Calculated properties

We ran PET-OMat-S (machine-learned potential) on Na2TlBiI6 (space group R3, no. 146) and found that its volume is 43.9 Å³ per atom. We ran SCAN on IrNiCuAl (space group F-43m, no. 216) and found that its volume is 12.1 Å³ per atom. When spinel ZnGa2O4 is calculated with vdW-DF-C09, the volume is 10.5 Å³ per atom. We ran GGA-PBEsol on Sc2Pd2Zn (space group C2/m) and found that its volume is 17.6 Å³ per atom. When MoNi4 (I4/m) is measured, the volume is 11.66 Å³/atom (diffraction). We ran HSE on D1a MoNi4 and found that its volume is 11.2 Å³ per atom. When Fr3HCl2 (space group P-3m1, no. 164) is calculated with r²SCAN, the volume is 42.3 Å³ per atom. We ran PBE0+SOC on Mg2PbS3 (space group P-3m1, no. 164) and found that its volume is 20.4 Å³ per atom. When TiTa2W3 (space group Amm2, no. 38) is calculated with EAM (force field), the volume is 16.8 Å³ per atom. We ran MACE-MPA-0 (machine-learned potential) on Mg3Au2In (space group P4/mmm, no. 123) and found that its volume is 19.7 Å³ per atom. Experimentally, MoN (P63mc) has a volume of 10.01 Å³/atom (diffraction). When WC-type MoN (space group P-6m2, no. 187) is calculated with SCAN+rVV10, the volume is 10.0 Å³ per atom. When In2Ga3As2Sb3 (space group R3m, no. 160) is calculated with HSE, the volume is 28.9 Å³ per atom. We ran r²SCAN on Cd2CoSn (space group P63/mmc, no. 194) and found that its volume is 18.7 Å³ per atom. In the lab, SrO2 (I4/mmm) at ambient pressure shows a volume of 13.76 Å³/atom (diffraction). When SrO2 (space group C2/c) (at 10 GPa) is calculated with PET-OMAD-S (machine-learned potential), the volume is 12.4 Å³ per atom. We ran HSE on Ca3Cd2Cu2As4 (space group P-3m1, no. 164) (-1.5% biaxial strain in the (11-20) plane) and found that its volume is 21.5 Å³ per atom. We ran optB88-vdW on Cd2Br3Cl3 (space group C2, no. 5) (at 0.5 GPa) and found that its volume is 29.2 Å³ per atom. When CsPbSbBr6 (space group P312) is calculated with r²SCAN, the volume is 44.3 Å³ per atom. When Sc2Si (space group P-3m1, no. 164) is calculated with optPBE-vdW, the volume is 24.7 Å³ per atom. When HfTi2S4Se2 (space group P-3m1, no. 164) is calculated with rVV10, the volume is 21.7 Å³ per atom. We ran GGA-PBEsol on GaAlP2 (space group P-4m2, no. 115) and found that its volume is 20.3 Å³ per atom. We ran LDA on Mg3HgTe4 (space group P-43m, no. 215) and found that its volume is 32.7 Å³ per atom. We ran r2SCAN+SOC on Mg2SiSe4 (space group I-42m, no. 121) and found that its volume is 27.1 Å³ per atom. When In4Al2N5As (space group P3m1, no. 156) is calculated with r²SCAN, the volume is 15.7 Å³ per atom. We ran SCAN+rVV10 on Ti2Rh (space group I4/mmm, no. 139) and found that its volume is 15.0 Å³ per atom. As measured, unstrained YSi2 (P6/mmm) has a volume of 17.53 Å³/atom (diffraction). When YSi2 (space group P6/mmm, no. 191) (+1.6% uniaxial strain along [0001]) is calculated with LDA, the volume is 18.2 Å³ per atom. When VMo2P3 (space group R32) is calculated with GGA-PBEsol, the volume is 13.8 Å³ per atom. When Ba2Sr2SSe3 (space group Pmmm, no. 47) is calculated with r2SCAN+D3(BJ)-ATM, the volume is 32.6 Å³ per atom. When CuGa3As2Se2 (space group P-4m2, no. 115) is calculated with PBEsol+D3(BJ), the volume is 21.8 Å³ per atom. When Sn3S4Se2 (space group C2/m, no. 12) is calculated with r2SCAN+D3(BJ), the volume is 24.3 Å³ per atom. When SrMgTl2 (space group Fm-3m, no. 225) is calculated with MACE-MPA-0 (machine-learned potential), the volume is 29.2 Å³ per atom. We ran r²SCAN on MgGeZn2SO3 (space group Pmm2, no. 25) and found that its volume is 16.5 Å³ per atom. When NaLiBe2Sb2 (space group P-3m1, no. 164) (+1.2% uniaxial strain along [11-20]) is calculated with HSE, the volume is 20.0 Å³ per atom. Measurements on unstrained ZrS (P4/nmm) find a volume of 19.88 Å³/atom (diffraction). We ran HSE03 on ZrS (space group P4/nmm, no. 129) (+2% biaxial strain in the (001) plane) and found that its volume is 18.0 Å³ per atom.